Lattice constant a: theory against experiment

Li2BaCd2Ge2 (R-3m). Experiment gives 4.593 Å (single crystal, 200 K, single-crystal X-ray diffraction). Calculations give 4.592 Å with r2SCAN and 4.551 Å with PBEsol.

ErOH (F-43m). Measurements give 5.246 Å (295 K, neutron powder diffraction). Calculations give 5.183 Å with PBEsol.

antiperovskite Na3TeH. Measurements give 4.767 Å (cubic antiperovskite, 300 K, synchrotron powder XRD). Calculations give 4.706 Å with PBEsol and 4.721 Å with r2SCAN.

Hg3SO6 (P3121). Experiment gives 7.07 Å (schuetteite). Calculations give 7.097 Å with r2SCAN+D3(BJ).

YTe2 (P4/nmm). In the lab it is 4.291 Å (Cu2Sb type). Calculations give 4.45 Å with r2SCAN.

Li9NS3 (Pm-3m). Measurements give 5.515 Å and 5.525 Å (powder X-ray diffraction). Calculations give 5.483 Å with r2SCAN, 5.455 Å with PBEsol and 5.462 Å with HSE06.

skutterudite RhP3. Experiment gives 7.995 Å (skutterudite, 298 K) and 7.996 Å (D02, powder, X-ray diffraction). Calculations give 8.027 Å with r2SCAN.

NbSe2 (P-6m2). In the lab it is 3.444 Å (4Ha, 293 K), 3.44 Å (4Ha) and 3.48 Å (diffraction). Calculations give 3.509 Å with rVV10.

Ca5Sb3 (P63/mcm). Measurements give 9.031 Å (diffraction structure determination). Calculations give 9.056 Å with r2SCAN.

L21 Co2MnSn. Measurements give 5.987 Å (polycrystal, X-ray diffraction), 6 Å (L2_1 full Heusler) and 6.01 Å (diffraction). Calculations give 5.901 Å with PBEsol, 6.168 Å with HSE06, 6.154 Å with PBE0, 6.083 Å with BLYP and 5.952 Å with r2SCAN.

NaZrS2 (R-3m). In the lab it is 3.666 Å. Calculations give 3.676 Å with r2SCAN.

La3Au2 (P4/mbm). Experiment gives 8.431 Å (single crystal, 295 K, single-crystal X-ray diffraction). Calculations give 8.518 Å with r2SCAN.